InYN2 (space group P21/m) by DFT (PBEsol) → cell volume per atom 13.5 Å³/atom
TeMoS6 (space group P4/mmm), under 5 GPa pressure by PET-MAD-S 1.6 (machine-learned potential) → cell volume per atom 26.9 Å³/atom
GeSb2S2Te2 (space group R3m), under 2 GPa pressure by DFT-LDA → cell volume per atom 24.0 Å³/atom
Si2CGe (space group P3m1), +0.8% biaxial strain in the (11-20) plane by PET-OMat-S (machine-learned potential) → cell volume per atom 15.4 Å³/atom
Sr2NiTeO6 (space group I4/m), +1% uniaxial strain along [001] by r2SCAN meta-GGA (remark: not the ground state) → cell volume per atom 12.4 Å³/atom [observed: unstrained Sr2NiTeO6 (C2/m): volume = 12.34 Å³/atom (diffraction)]
CuPt-type GaAs0.5Sb0.5 by PET-OMAD-S (machine-learned potential) → cell volume per atom 25.6 Å³/atom
Al4Mn (space group Im-3m) by PET-OMat-S (machine-learned potential) → cell volume per atom 17.7 Å³/atom
Sr2HfPbO6 (space group Fm-3m) by DFT (PBEsol) → cell volume per atom 14.4 Å³/atom
ordered Ba0.5Sr0.5O (space group P4/mmm), under 12 GPa pressure by rigid-ion Morse (force field) → cell volume per atom 16.6 Å³/atom
ordered NiSi0.25Ge0.75 (space group Pmn21), uniaxially strained by +3% along [001] by DFT-LDA → cell volume per atom 12.6 Å³/atom
SrPbHf2O6 (space group Pmm2) by MACE-MPA-0 (machine-learned potential) → cell volume per atom 14.4 Å³/atom
GeSb2Te4 (space group I-4m2) by DFT (PBEsol) → cell volume per atom 30.7 Å³/atom
AlGaIn2Se6 (space group R3) by MACE-MPA-0 (machine-learned potential) → cell volume per atom 24.2 Å³/atom
Ga3LuTe4 (space group I422) by r2SCAN meta-GGA → cell volume per atom 26.5 Å³/atom
Ni6TlYO8 (space group Pm-3) by PBE+U → cell volume per atom 11.4 Å³/atom
PbSrBr4 (space group P4/nmm) by r²SCAN+D3(BJ) → cell volume per atom 31.9 Å³/atom